Ti3S [Cmcm, #63] by DFT (r2SCAN) -> volume per atom 15.0 Å^3/atom
MgRh6Si3Sb [P-6m2, #187] by DFT (r2SCAN) -> volume per atom 14.9 Å^3/atom
CuGeON [Pmc2_1, #26] by r2SCAN+rVV10 -> volume per atom 12.9 Å^3/atom
ZnW2O6 [Pmn2_1, #31] by r2SCAN+U -> volume per atom 11.6 Å^3/atom
Fe3Ni3B2 [P2_1, #4] by DFT (r2SCAN) -> volume per atom 9.6 Å^3/atom
HfMoN2 [R-3m] by hybrid DFT (HSE06) -> volume per atom 10.8 Å^3/atom
YNi7O12 [Im-3, #204] by DFT (r2SCAN) -> volume per atom 9.1 Å^3/atom
Bi5Se5S2 [C2/m, #12] by DFT (r2SCAN) -> volume per atom 28.9 Å^3/atom
Ba3Ga4O9 [R-3m, #166] by DFT (r2SCAN) -> volume per atom 12.7 Å^3/atom
colquiriite-type LiCaGaF6 by DFT (r2SCAN) -> volume per atom 12.1 Å^3/atom
NaInS2 [Pna2_1, #33] by DFT (r2SCAN) -> volume per atom 26.9 Å^3/atom; vs experiment: NaInS2 (R-3m): volume = 20.76 Å³/atom (diffraction)
LiSc4O5 [I4/m, #87] by r2SCAN+rVV10 -> volume per atom 10.4 Å^3/atom